{"compound": "ScInSiGeO7", "space_group": "C2", "system": "ordered, space group C2, 0% unlike pairs", "method": "LAK", "calculated energy gap [eV]": 3.9}
{"compound": "CdZn3Te4", "space_group": "P-43m", "method": "HSE06@PBE", "calculated energy gap [eV]": 1.9}
{"compound": "CdZnW2O8", "space_group": "P2", "system": "uniaxial strain ε = +2% along [010]", "method": "HSE06@PBE", "calculated energy gap [eV]": 4.7}
{"compound": "Cu2InAlO4", "space_group": "P2/m", "method": "GW (G₀W₀@PBE)", "calculated energy gap [eV]": 2.3}
{"compound": "SnSi2O6", "space_group": "C2", "system": "uniaxial strain ε = -0.5% along [100]", "method": "PBE0@PBE", "calculated energy gap [eV]": 5.8}
{"compound": "rorisite (CaFCl)", "space_group": "P4/nmm", "method": "GW (G₀W₀@PBE)", "calculated energy gap [eV]": 9.0}
{"compound": "ZrSSe", "space_group": "P3m1", "system": "lattice fixed to that of SnSSe", "expt.": "unstrained ZrSSe (alloy, P-3m1): band gap 1.32 eV (optical absorption)", "method": "AM05", "calculated energy gap [eV]": 0.5}
{"compound": "La2NiZnSb4", "space_group": "P-4m2", "system": "(110) biaxial strain, ε = -2.4%", "method": "revTPSS", "calculated energy gap [eV]": 0.0}
{"compound": "GeSi2", "space_group": "C2/m", "system": "+3.6% strain along [100], no Poisson relaxation", "method": "GW (G₀W₀@PBE)", "calculated energy gap [eV]": 0.8}
{"compound": "B3 MgS", "method": "r2SCAN", "calculated energy gap [eV]": 4.1}
{"compound": "Pb3CdS4", "space_group": "Pmmm", "system": "(001) biaxial strain, ε = +1%", "method": "PW91", "calculated energy gap [eV]": 0.2}
{"compound": "SnGe2SiO8", "space_group": "P-1", "method": "HSE06@PBE", "calculated energy gap [eV]": 3.7}
{"compound": "C5Si", "space_group": "P3m1", "system": "(0001) biaxial strain, ε = -1.5%", "method": "r2SCAN", "calculated energy gap [eV]": 1.3}
{"compound": "CdAlGaS4", "space_group": "I-4", "system": "(110) biaxial strain, ε = -2%", "method": "mBJ", "calculated energy gap [eV]": 3.6}
{"compound": "Rb2Cr2O7", "space_group": "C2/c", "method": "LDA", "calculated energy gap [eV]": 2.7}
{"compound": "InGa2PSb2", "space_group": "Imm2", "system": "+1.6% uniaxial strain along [100]", "method": "PBEsol+D3(BJ)", "calculated energy gap [eV]": 0.0}
{"compound": "Ga4Al2N3P3", "space_group": "P3m1", "system": "at 9 gigapascals", "method": "LDA", "calculated energy gap [eV]": 0.0}
{"compound": "Pt5NiSi3", "space_group": "Amm2", "method": "rSCAN", "calculated energy gap [eV]": 0.0}
{"compound": "MgZnBi4O12", "space_group": "Pm", "method": "HSE03", "calculated energy gap [eV]": 0.8}
{"compound": "LiScO2", "space_group": "I41/amd", "method": "GW (G₀W₀@PBEsol)", "calculated energy gap [eV]": 6.3}
{"compound": "HgBiO2", "space_group": "P4mm", "system": "at 8 gigapascals", "method": "PBE", "calculated energy gap [eV]": 0.0}
{"compound": "Hf4TiB5", "space_group": "Immm", "system": "lattice fixed to that of Hf4TiC5", "method": "LDA", "calculated energy gap [eV]": 0.0}
{"compound": "Ba2ZrTiO6", "space_group": "Fm-3m", "system": "(001) biaxial strain, ε = -1%", "expt.": "unstrained Ba2ZrTiO6 (alloy, Pm-3m): band gap 3.3 eV (diffuse reflectance)", "method": "HSE03", "calculated energy gap [eV]": 3.7}
{"compound": "HfTa5N6", "space_group": "P-6m2", "method": "AM05", "calculated energy gap [eV]": 0.0}
{"compound": "AuInO2", "space_group": "R-3m", "method": "PBEsol", "calculated energy gap [eV]": 0.0}
{"compound": "MgZn2O3", "space_group": "P-3m1", "system": "at 12 gigapascals", "expt.": "MgZn2O3 (alloy, P63mc): band gap 3.99 eV (film, optical transmission)", "method": "HSEsol", "calculated energy gap [eV]": 3.8}
{"compound": "SiO2", "space_group": "P6_222", "system": "(10-10) biaxial strain, ε = +2.4%", "expt.": "unstrained SiO2 (phase not stated): band gap 9.0 eV (300 K)", "method": "GLLB-SC", "calculated energy gap [eV]": 9.5}
{"compound": "YBaPI2", "space_group": "P-6m2", "system": "at 6 gigapascals", "method": "HSE06", "calculated energy gap [eV]": 1.0}
{"compound": "Hf3TiN4", "space_group": "Cmmm", "system": "+2% biaxial strain in the (100) plane", "method": "PBE", "calculated energy gap [eV]": 0.0}
{"compound": "Mg2ZrVS6", "space_group": "R3", "method": "r2SCAN", "calculated energy gap [eV]": 0.0}
{"compound": "BaAl2SnO6", "space_group": "R32", "system": "at 5 GPa", "method": "HSE06@PBE", "calculated energy gap [eV]": 1.7}
{"compound": "alpha-LiFeO2-type LiInO2", "system": "-3.6% (001) biaxial strain, out-of-plane dimension fixed", "expt.": "unstrained LiInO2 (tetragonal, I41/amd): band gap 4.0 eV (powder, UV-vis diffuse reflectance)", "method": "GLLB-SC", "calculated energy gap [eV]": 3.9}